{"formula": "NiCu", "sg": "P4/mmm", "case": "on the lattice of AuCu", "xc": "MACE-MPA-0 (machine-learned potential)", "compression modulus [GPa]": 20}
{"formula": "Pb₂BiNbO₆", "sg": "Amm2", "xc": "mBJ", "effective mass of electrons [m_e]": 0.76}
{"formula": "antifluorite Mg2Ge", "sg": "Fm-3m", "case": "on the lattice of Mg2Si", "xc": "LDA", "Hill shear modulus [GPa]": 47.15, "isotropic Young's modulus in the Voigt–Reuss–Hill (VRH) scheme [GPa]": 111.8, "C11 [GPa]": 122.8, "C12 [GPa]": 27.51, "C44 [GPa]": 46.83, "Poisson's ratio (Voigt–Reuss–Hill average)": 0.186, "observed": "unstrained Mg2Ge (Fm-3m): shear modulus = 46.9 GPa (single crystal, isotropic average of measured single-crystal elastic constants), C11 = 117.9 GPa, C12 = 23 GPa (single crystal, 298 K, adiabatic), C44 = 46.5 GPa (sound velocities)"}
{"formula": "Zn₇S₄Se₃", "sg": "R3m", "case": "+1.6% biaxial strain in the (0001) plane, other dimensions held", "xc": "r²SCAN", "mean distance to the closest neighbouring atom [Å]": 2.381, "shortest S nearest-neighbour distance [Å]": 2.342, "maximum distance from S to its first-shell neighbors [Å]": 2.395}
{"formula": "LiCuIn2Se4", "sg": "I-4", "xc": "PBE", "remark": "doubtful: it includes the strain energy of another functional's geometry", "E_form [eV/atom]": -0.64}
{"formula": "AlIn₂GaO₆", "sg": "R3", "xc": "LDA", "effective mass of electrons [m_e]": 0.24}
{"formula": "Cu₂Zn₃O₅", "sg": "R3m", "xc": "PBE", "density of states within about 0.2 eV of the Fermi energy [states/eV per atom]": 0.575, "largest atomic spin magnetic moment [Bohr magnetons]": 0.039}
{"formula": "ZrPtS2Se2", "sg": "P3m1", "case": "+2.25% shear strain between [0001] and [1-100]", "xc": "PBE+D3(BJ)", "mean distance to the closest neighbouring atom [Å]": 2.534, "shortest Pt nearest-neighbour distance [Å]": 2.505, "maximum distance from Pt to its first-shell neighbors [Å]": 2.509}
{"formula": "NaYAsBr", "sg": "R3m", "case": "at 4 GPa", "xc": "PET-OMAD-S (machine-learned potential)", "cell volume per atom [Å³ per atom]": 23.8}
{"formula": "Al₂PAs", "sg": "P-4m2", "case": "on the lattice of Ga2PAs", "xc": "revPBE", "frequency of the lowest Γ-point optical mode (negative values denote imaginary frequencies) [cm-1]": 125.8}
{"formula": "14H-silicon carbide", "xc": "r²SCAN", "effective mass of electrons [m_e]": 0.46, "observed": "SiC (α, P63mc): electron mass = 0.6 m_e (averaged effective mass)"}
{"formula": "Ag₂ClBr", "sg": "R-3m", "case": "+3% biaxial strain in the (0001) plane, other dimensions held", "xc": "PBE", "frequency of the lowest Γ-point optical mode (negative values denote imaginary frequencies) [cm-1]": -44.48}
{"formula": "Au₂PdInSn₄", "sg": "P2/m", "case": "+1.5% biaxial strain in the (001) plane, other dimensions held", "xc": "WC", "density of states within about 0.2 eV of the Fermi energy [states/eV per atom]": 0.440}
{"formula": "In₂Ga₃N₅", "sg": "R3m", "xc": "GFN1-xTB (tight binding)", "remark": "without LO-TO splitting", "highest optical phonon frequency at Γ [cm-1]": 502}
{"formula": "marcasite-type iron diselenide", "case": "+1.5% uniaxial strain along [001]", "xc": "LDA", "remark": "doubtful", "strain energy per atom [meV per atom]": 2.513, "uniaxial stress (+ tensile, − compressive) [GPa]": 3.418}
{"formula": "B2 TaMo", "xc": "PBEsol", "E_form [eV/atom]": -0.19}
{"formula": "K₆V₆NiO₁₄", "sg": "R-3", "xc": "PBE+U", "cell volume per atom [Å³ per atom]": 13.2}
{"formula": "In₃GaS₄", "sg": "P3m1", "case": "on the lattice of In3GaSe4", "xc": "PET-OMat-S+D3(BJ) (machine-learned potential)", "Hill shear modulus [GPa]": 8.00, "isotropic Young's modulus in the Voigt–Reuss–Hill (VRH) scheme [GPa]": 17.54, "C11 [GPa]": 58.81, "C12 [GPa]": 9.40, "C13 [GPa]": -2.32, "C33 [GPa]": 0.48}
{"formula": "ZnSnPAs", "sg": "I2₁2₁2₁", "case": "-3% biaxial strain in the (001) plane, other dimensions held", "xc": "PBE", "hole effective mass (harmonic mean over directions) [m_e]": 0.078, "strain energy per atom [meV per atom]": 20.25, "direction-averaged in-plane stress σip (positive for tension) [GPa]": -4.594}
{"formula": "PtPdGeSi", "sg": "Pm", "case": "at 7.5 GPa", "xc": "PBEsol", "cell length a [Å]": 5.616, "length of lattice vector b [Å]": 3.517, "lattice constant c [Å]": 5.981, "ρ_calc [g/cm³]": 11.31, "mean distance to the closest neighbouring atom [Å]": 2.441, "mean bond length between the Pd site and its 10 nearest neighbours [Å]": 2.655}
{"formula": "Al₂TaBiO₈", "sg": "P2", "xc": "PBE0@PBE", "theoretical band-gap energy [eV]": 3.94}
{"formula": "PbVS₃", "sg": "P6₃/mmc", "xc": "PBE", "theoretical band-gap energy [eV]": 0.00}
{"formula": "HfZr₂O₆", "sg": "C2", "case": "-1% uniaxial strain along [001]", "xc": "PET-OMAD-S (machine-learned potential)", "cell volume per atom [Å³ per atom]": 24.7}
{"formula": "SnSiSSe₃", "sg": "P3m1", "xc": "PBE", "effective mass of electrons [m_e]": 0.38}
{"formula": "ZrFe₆Ge₆", "sg": "P6/mmm", "xc": "MACE-MPA-0 (machine-learned potential)", "cell volume per atom [Å³ per atom]": 13.8, "observed": "volume = 13.59 Å³/atom (diffraction)"}
{"formula": "SnTiS4", "sg": "P3m1", "xc": "PBE+D3(BJ)", "effective mass of electrons [m_e]": 0.77}
{"formula": "SrMg₂P₂", "sg": "P-3m1", "xc": "SCAN", "effective mass of electrons [m_e]": 0.40}
{"formula": "LiBeP", "sg": "P4/nmm", "case": "+1.5% biaxial strain in the (001) plane, other dimensions held", "xc": "HSE06", "theoretical Eg^dir [eV]": 2.299}
{"formula": "CsCrFe₄O₇", "sg": "Cmc2₁", "xc": "PBE+U", "largest atomic spin magnetic moment [Bohr magnetons]": 4.160}
{"formula": "Ga₂Al₃P₅", "sg": "Imm2", "xc": "MACE-MPA-0 (machine-learned potential)", "cell volume per atom [Å³ per atom]": 20.8}
{"formula": "MgHgSe₂", "sg": "P3m1", "case": "-0.75% uniaxial strain along [1-100]", "xc": "PBEsol", "strain energy per atom [meV per atom]": 0.199, "uniaxial stress (+ tensile, − compressive) [GPa]": -0.295}
{"formula": "PbZnSe2", "sg": "P63mc", "xc": "rVV10", "E_form [eV/atom]": -0.51}